SnSi7 in Amm2, +2% biaxial strain in the (001) plane, other dimensions held by LAK -> energy difference ΔE with respect to the unstrained lattice 10.73 meV/atom, average in-plane stress (tensile positive) 3.771 GPa
MoWS₃Se in P3m1, -1.5% (0001) biaxial strain by GFN1-xTB (tight binding) (remark: doubtful: it relaxed to a cell whose proportions differ from the given one's by over 8%) -> calculated min. direct gap 0.971 eV
SnZrN₂Cl₂, sheet, biaxial in-plane strain ε = +2% by HSE06@PBE -> ionization potential (IP) 7.86 eV
W₂TeO₉ in Cmmm by DFT-r2SCAN (remark: doubtful) -> harmonic mean of the directional hole effective masses 1.700 mₑ
ZnCd₄SeS₄ in Cm by BLYP -> calculated min. direct gap 0.853 eV
CuAl₂ in P3̄m1, -1% (0001) biaxial strain by PET-OMat-S (machine-learned potential) -> mean atomic volume 14.5 Å³/atom; vs experimental value: unstrained CuAl2 (I4/mcm): volume = 14.96 Å³/atom (diffraction)
hexagonal gallium(III) phosphide by DFT-PBE -> mean atomic volume 20.9 Å³/atom; vs experimental value: GaP (F-43m): volume = 20.24 Å³/atom (diffraction)
Zn₂SSe in P3m1 by PBE+D3 (remark: doubtful) -> mean atomic volume 21.0 Å³/atom
In2GaP3 in I-4m2 by PET-OMAD-S (machine-learned potential) -> enthalpy of formation -0.25 eV atom⁻¹
VScAs₃I₃ in Pm by PBE+D3(BJ) -> magnetic moment 0.28 μB per atom
Nb₃CN₂ in Immm by LAK -> electronic DOS in a window of about ±0.2 eV centered on the Fermi energy 0.410 states/eV per atom
LiNa₄F₅ in I4/mmm by DFT-PBEsol -> enthalpy of formation -2.86 eV atom⁻¹
Sr2ZrPbO6 in Pmm2 by vdW-DF-C09 -> calculated band gap 0.88 eV
YAl3O6 in R-3 by MACE-MPA-0+D3(BJ) (machine-learned potential) -> mean atomic volume 11.1 Å³/atom
Ge₃S₂Se in P3̄m1 by AM05 -> enthalpy of formation -0.26 eV atom⁻¹
Al₂InSc₂N₅ in Immm by DFT-r2SCAN -> a 3.094 Å, cell parameter along the b axis 4.439 Å, lattice parameter c 15.40 Å, density 5.162 g/cc, average distance from each atom to its closest neighbor 2.122 Å